DFT results

KNaMo<sub>6</sub>Se<sub>6</sub> [P-6, #174] was studied in r²SCAN, where its ρ equals 5.87 g cm⁻³, its energy above the convex hull of competing phases equals 5 meV atom⁻¹, its E<sub>coh</sub> equals 4.43 eV per atom and its total DOS at the Fermi energy equals 0.01 per eV per atom.
Within r²SCAN, Li9MoTc7O32 [Amm2] is found to have a ρ of 3.55 g cm⁻³, an energy above the convex hull of competing phases of 21 meV atom⁻¹ and an E<sub>coh</sub> of 5.00 eV per atom.
When GdNi5 (P6/mmm) is measured, the formation enthalpy is -165 kJ/mol (powder, direct synthesis calorimetry). Within r²SCAN, GdNi<sub>5</sub> [P6/mmm, #191] is found to have a ΔH<sub>f</sub> of -0.3 eV per atom.
SiTe<sub>4</sub> [P-4, #81] was studied in r²SCAN, where its ΔH<sub>f</sub> equals 0.0 eV per atom.